crystal; space group; system; functional; remark; result; experimental value
intermetallic RuIn3; P42/mnm; (001)-oriented surface, slab thickness = 3.6 Å; DFT (PBE); -; ionization energy 4.00 eV; -
SnSiO4; P21; (100) surface, 13.9 Å film; DFT (PBE); -; surface energy 0.34 J/m2; -
Si3C; P-4m2; neutral C vacancy, 32-atom cell; DFT (PBE); -; density of states within about 0.4 eV of the Fermi level 0.237 states/eV per atom; -
Al3GaAs3Sb; Pm; -; DFT (r2SCAN); doubtful; hole mass (harmonic mean over directions) 0.343 m_e; -
intermetallic AuGa; Pnma; (001)-oriented surface, slab thickness = 9.7 Å; optB88-vdW; doubtful: it includes the strain energy of another functional's geometry; surface energy 1.05 J/m2; -
cesium rubidium fluoride CsRb3F4; Pm-3m; -; DFT (r2SCAN); -; volume 23.7 Å³/atom; -
cobalt aluminide; P63/mmc; (10-10)-oriented surface, slab thickness = 7.0 Å; DFT (PBEsol); doubtful: the cells may differ in a second way, such as a distortion that only some of them made, so their differences needn't come from the stated change; "mean distance to the nearest neighbour 2.380 Å; distance between the film's outermost nuclei 5.134 Å; shortest distance between two atoms 2.344 Å"; -
boron nitride; Fmm2; 2D slab, 5 monolayers; GLLB-SC; doubtful; mean electron mass 0.55 m_e; -
gallium aluminum nitride GaAl2N3; P3m1; neutral Ga antisite on the Al site (Ga_Al) (site 3 of 4), relative to the pure elements, supercell of 48 atoms; MACE-MPA-0+D3(BJ) (machine-learned potential); -; defect formation energy 1.86 eV; -
MnFePtNi; P4mm; neutral Mn vacancy, 32-atom cell; DFT (PBEsol); -; "density of states within about 0.4 eV of the Fermi level 0.896 states/eV per atom; spin polarisation near the Fermi level -27.89 %; net spin moment of the cell 55.4 μB; largest spin moment on one atom 3.414 μB"; -
alpha-lead(II) oxide; P4/nmm; 2D slab, 2 monolayers; DFT (LDA); -; electron affinity 2.60 eV; -
BaSrZrSnO6; I-4; -; MACE-MPA-0 (machine-learned potential); -; energy of formation -2.88 eV/atom; -
SiC; P3m1; -; PW91; -; "computed widest gap near the Fermi level 1.785 eV; computed gap between filled and empty levels 1.785 eV"; SiC (8H, P63mc): band gap = 2.86 eV (indirect, exciton gap)
Hf2CSn MAX phase; P63/mmc; neutral Sn-on-Hf antisite, 32-atom cell; DFT (r2SCAN); -; density of states within about 0.4 eV of the Fermi level 0.309 states/eV per atom; -
rock-salt calcium oxide; Fm-3m; (110)-oriented surface, slab thickness = 13.7 Å; DFT (PBE); -; computed smallest direct gap 2.230 eV; bulk CaO (NaCl structure, Fm-3m): smallest direct gap = 6.88 eV (2 K, at X)
zirconium nitride; P63/mmc; -; DFT (PBE); doubtful; mean Fermi velocity 4.795 10⁵ m/s; -
magnesium lead oxide MgPbO2; P4/nmm; (100)-oriented surface, slab thickness = 4.0 Å; DFT (PBEsol); -; surface energy 0.70 J/m2; -
MoSTe; -; substitutional Se on the S site (Se_S) in a sheet, sublattice concentration 1/12; hybrid DFT (HSE06); doubtful; ionization energy 4.88 eV; -
La2PtO4; I4/mmm; -; MACE-MPA-0 (machine-learned potential); -; volume 15.5 Å³/atom; -
CdZn3SeSTe2; Cm; -; DFT (PBE); -; "lattice constant a 8.529 Å; lattice constant b 8.470 Å; lattice constant c 5.983 Å"; -
bismuth sulfide; R-3m; 2D slab, 2 monolayers; r2SCAN+rVV10; -; cleavage energy 0.28 J/m2; -
NiCuAl; P3m1; -; DFT (PBEsol); -; "lattice constant a 2.651 Å; lattice constant c 5.972 Å; density 6.820 g/cm³; mean distance to the nearest neighbour 2.462 Å; shortest distance between two atoms 2.435 Å"; -
vanadium dioxide(R); -; -; DFT (LDA); -; "lattice constant a 4.534 Å; lattice constant c 2.722 Å; density 4.921 g/cm³; mean distance to the nearest neighbour 1.884 Å; shortest distance between two atoms 1.884 Å"; a = 4.55, c = 2.87 Å (rutile type), density = 4.65 g/cm³ (tetragonal, theoretical density)
monoclinic gallium telluride; C2/m; 2D slab, thickness 1 layer; PBE+D3(BJ); -; electron affinity 3.53 eV; -
Bi2Sb4Se6Te3; C2/m; -; DFT (r2SCAN); -; mean electron mass 0.13 m_e; -
Zn5SeTe4; R3m; (11-20)-oriented surface, slab thickness = 8.5 Å; DFT (PBEsol); -; computed smallest direct gap 1.761 eV; -
intermetallic MnGaSn; P4/nmm; -; MACE-MPA-0 (machine-learned potential); -; volume 18.1 Å³/atom; -
intermetallic AgAl4; C2/m; -; DFT (LDA); -; density of states within about 0.2 eV of the Fermi level 0.347 states/eV per atom; -
barium tin lead oxide Ba2SnPbO6; Fm-3m; -; B3LYP; -; computed band gap 1.21 eV; -
stishovite (silica); P42/mnm; (001)-oriented surface, slab thickness = 16.2 Å; HSE06@PBE; -; computed band gap 4.40 eV; bulk SiO2 (P42/mnm): optical gap = 8.75 eV (single crystal, 290 K, optical absorption threshold)
tantalum carbide; P63mc; (10-10)-oriented surface, slab thickness = 11.8 Å; DFT (PBEsol); doubtful; density of states within about 0.2 eV of the Fermi level 0.364 states/eV per atom; -
AgGaOS; Pmm2; substitutional Cl on the S site (Cl_S), 25% Cl substitution; r2SCAN+D3(BJ); -; density of states within about 0.4 eV of the Fermi level 0.121 states/eV per atom; -